Simulation summary

Crystal & Space group & Functional & Mean atomic volume [Å3/atom] & observed \\
\hline
orthorhombic V$_3$W$_2$ & Fmmm & HSEsol & 13.8 & - \\
cubic niobium(IV) oxide & Pa$\bar{3}$ & rVV10 & 11.1 & NbO2 (I41/a): volume = 11.72 Å³/atom (diffraction) \\
tetragonal Nb$_2$Mo & P4/mmm & r²SCAN & 17.1 & - \\
cubic Al$_3$GaTe$_4$ & Pm$\bar{3}$m & HISS & 24.5 & - \\
Ga5N2As3 & Imm2 & r²SCAN & 17.5 & - \\
OsGaAl & I4mm & PBEsol & 13.8 & - \\
orthorhombic InGaAlN$_3$ & Cmc2$_1$ & r²SCAN & 12.3 & - \\
trigonal FrK$_2$F$_3$ & P$\bar{3}$m1 & SG4 & 22.2 & - \\